With SCAN, we obtain for NiPt in R-3m (+2% biaxial strain in the (0001) plane) a calculated bandgap of 0.00 eV. In experiments on unstrained Pt0.5Ni0.5 (alloy, disordered fcc, Fm-3m), the band gap is 0 eV (a metal, no gap). With LAK, we obtain for tantalum titanium nickel silicide (TaTi2Ni2Si3) in Pm a calculated bandgap of 0.00 eV. With HSE06@PBE, we obtain for magnesium cadmium sulfide (MgCdS2) in R3m ((10-10)-plane biaxial strain: +1.5%) a calculated bandgap of 2.76 eV. Calculations on yttrium cadmium indium oxide (YCdInO4) in R3m (lattice fixed to that of ScCdInO4) with r²SCAN yield a calculated bandgap of 1.77 eV. Calculations on InPS4 in I-4 (ε_[100] = +1%, uniaxial) with HSE06@PBE yield a calculated bandgap of 3.33 eV. In the lab, unstrained InPS4 (I-4) shows a band gap of 3.44 eV. With PBE+D3(BJ), we obtain for Sn3S2Se4 in P-3m1 (P-3m1 ordering, 17% unlike pairs) a calculated bandgap of 0.56 eV. With HSEsol, we obtain for GeScSb3Te7 in P3m1 a calculated bandgap of 0.59 eV. With HSE, we obtain for KH2N in I-4 a calculated bandgap of 3.04 eV. Calculations on Ga2InBN4 in Pm with GGA-PBEsol yield a calculated bandgap of 1.29 eV. Calculations on zinc blende GaP with HSE06@PBE yield a calculated bandgap of 2.25 eV. As measured, GaP (F-43m) has a band gap of 2.24 eV (p-type). Calculations on hafnium zirconium oxide (Hf3ZrO8) in P-4m2 with HSE03 yield a calculated bandgap of 5.69 eV. With GGA-PBEsol, we obtain for rubidium indium telluride (RbInTe2) in I4/mcm a calculated bandgap of 1.02 eV.